Calculated properties

PBEsol+DMFT at 600 K predicts that spinel Cu2GeO4 [I41/amd] (double counting: following, bands: pbesol, kelvin: 600) has a minimum of the magnetic-ion character at the VBM and at the CBM (DMFT, 0 if gapless or if the gap is set by a wide band) of 54 %.
r²SCAN with spin-orbit coupling in second variation predicts that tetragonal WFe6Si [P4/mmm, no. 123] has a μ_orb of the most magnetic atom (r2SCAN) of 0.035 Bohr magnetons.
r2SCAN predicts that trigonal Ni2NbSi [P-3m1, no. 164] has a cell volume per atom of 12.4 A^3/atom.
r2SCAN gives triclinic lanthanum aluminium oxide [P-1, no. 2] a cell volume per atom of 15.2 A^3/atom. As measured, LaAlO3 (Pm-3m) has a volume of 11.11 Å³/atom (diffraction).